First-principles data

Q: What does AM05 give for Pd2SrGeP (No. 107)?
A: The volume is 18 Å³/atom.

Task: estimate the LAK result for ordered Mg0.5Hg0.5O (No. 166) (4 GPa).
Answer: volume 13 Å³/atom

Task: estimate the r2SCAN result for AuSr2P (No. 166).
Answer: volume 32 Å³/atom

Q: What does r2SCAN-L give for face-centered cubic Pd (-0.8% axial strain in the [111] direction)?
A: The volume is 15 Å³/atom.
Experimentally, unstrained Pd (Fm-3m) has a volume of 14.75 Å³/atom (diffraction).

Q: What does PET-OMat-S (machine-learned potential) give for HfS (No. 194)?
A: The volume is 17 Å³/atom.

Task: estimate the PBEsol result for Pd5Ni (No. 189) (remark: doubtful: two programs disagree under PBEsol).
Answer: volume 14 Å³/atom

Task: estimate the PBEsol result for SnMnCu2TeSe3 (No. 8).
Answer: volume 24 Å³/atom

Task: estimate the SevenNet-l3i5 (machine-learned potential) result for Ga3IrSr (No. 107).
Answer: volume 22 Å³/atom

Q: What does HSE06 give for WTiGe2Si2 (No. 5)?
A: The volume is 15 Å³/atom.

Task: estimate the AM05 result for BaAs2 (P21/m).
Answer: volume 29 Å³/atom
When BaAs2 (Pc) is measured, the volume is 28.99 Å³/atom (diffraction).

Q: What does HISS give for Bi2CuAgS2Te2 (No. 5)?
A: The volume is 30 Å³/atom.

Q: What does vdW-DF3-opt2 give for ZrZn2O4 (No. 227)?
A: The volume is 12 Å³/atom.